Computed values

ordered K0.4Na0.6H [C2/m, monoclinic]
functional: PET-MAD-S 1.6 (machine-learned potential)
shear modulus (Hill average): 14.10 GPa
Young's modulus (Hill average): 33.24 GPa
Poisson's ratio (Hill average): 0.178
longitudinal speed of sound in a polycrystal: 4.937 km/s
transverse speed of sound in a polycrystal: 3.088 km/s
elastic Debye temperature: 393.2 K

TiNbNi [I4mm, tetragonal]
functional: DFT-LDA
volume: 14.3 Å³/atom

Ti2CuAg3 [P-6m2], +1.5% biaxial strain in the (11-20) plane
functional: EAM (force field)
lowest optical phonon at the zone centre (negative if imaginary): -40.69 cm⁻¹

Ti4TaRu3Al2 [P4mm, tetragonal]
functional: GGA-PBEsol
density of states within about 0.2 eV of the Fermi level: 0.920 states/eV per atom
shear modulus (Hill average): 66.44 GPa
Young's modulus (Hill average): 176.2 GPa
elastic constant C11: 314.9 GPa
elastic constant C12: 105.2 GPa
elastic constant C13: 144.0 GPa

LaInF6 [Fm-3m, cubic]
functional: PET-MAD-S 1.6 (machine-learned potential)
volume: 21.5 Å³/atom

BaLaTe2 [R-3m, rhombohedral]
functional: HSE
lowest optical phonon at the zone centre (negative if imaginary): 83.06 cm⁻¹

LaPtAs [I41md, tetragonal]
functional: SevenNet-0 (machine-learned potential)
remark: without LO-TO splitting
highest zone-center phonon frequency: 180 cm-1

SrCa3Ag6Al2 [R3m]
functional: r²SCAN
lowest optical phonon at the zone centre (negative if imaginary): 58.06 cm⁻¹

LaPtSb [F-43m, cubic]
functional: PET-OMat-S (machine-learned potential)
longitudinal speed of sound in a polycrystal: 3.683 km/s
transverse speed of sound in a polycrystal: 1.806 km/s
elastic Debye temperature: 201.5 K

ordered CdSe0.125Te0.875 [P-42m, tetragonal], constrained to the Hg8SeTe7 lattice
functional: HISS
theoretical smallest direct gap: 1.861 eV

MAX-phase Mo2GaC
functional: HSE
theoretical band gap: 0.00 eV
expt.: band gap = 0 eV (a metal, no gap)

spinel zinc gallium oxide, P = 6 GPa
functional: HSE06+BSE
refractive index at 589 nm with excitons: 1.945
expt.: ZnGa2O4 (spinel, Fd-3m) at ambient pressure: refractive index = 1.936 (single crystal, at 800 nm, ellipsometry)

wolframite-type indium orthovanadate
functional: MS0
theoretical band gap: 2.12 eV

wurtzite beryllium telluride, -1.2% (0001) biaxial strain
functional: r²SCAN
energy relative to the unstrained cell: 3.141 meV/atom
mean in-plane stress, positive in tension: -1.870 GPa

NbRhPtCu [I-4m2]
functional: r²SCAN
volume: 14.5 Å³/atom

Sr2Mn2OTe2F2 [I4/mmm], -1.5% uniaxial strain along [110]
functional: r²SCAN
remark: without LO-TO splitting
highest zone-center phonon frequency: 368 cm-1

CaF2-type PtGa2, uniaxial strain ε = +2% along [001]
functional: MS-B86bl
density of states within about 0.2 eV of the Fermi level: 0.370 states/eV per atom
mean Fermi velocity: 10.76 10⁵ m/s
Drude plasma energy (mean over directions): 8.336 eV
Drude plasma energy (in the basal plane): 8.184 eV
Drude plasma energy (along c): 8.632 eV
resistivity times mean free path, ρλ (mean over directions): 8.097 10⁻¹⁶ Ω m²

AlB2-type ScZn2
functional: BEEF-vdW
density of states within about 0.4 eV of the Fermi level: 0.738 states/eV per atom

KAu [Fm-3m]
functional: LC-ωPBE
volume: 38.5 Å³/atom

SrZn2O3 [Immm, orthorhombic], -4.5% (001) biaxial strain
functional: GGA-PBEsol
longest distance from Sr to its first shell of neighbours: 2.621 Å
strain normal to the (001) plane: 4.208 %

TlScF6 [R-3], at 10 GPa
functional: MACE-MPA-0 (machine-learned potential)
volume: 12.8 Å³/atom

Ti3Ru [Immm, orthorhombic]
functional: PET-OMat-S (machine-learned potential)
shear modulus (Hill average): 58.42 GPa
Young's modulus (Hill average): 153.9 GPa
Poisson's ratio (Hill average): 0.317
longitudinal speed of sound in a polycrystal: 5.819 km/s
transverse speed of sound in a polycrystal: 3.011 km/s
elastic Debye temperature: 400.2 K

ordered InAs0.25Sb0.75 [Amm2, orthorhombic]
functional: PET-MAD-S 1.6 (machine-learned potential)
volume: 33.3 Å³/atom

ordered Mg3Al0.5Ga0.5 [P4/mmm, tetragonal]
functional: HSE12
theoretical band gap: 0.00 eV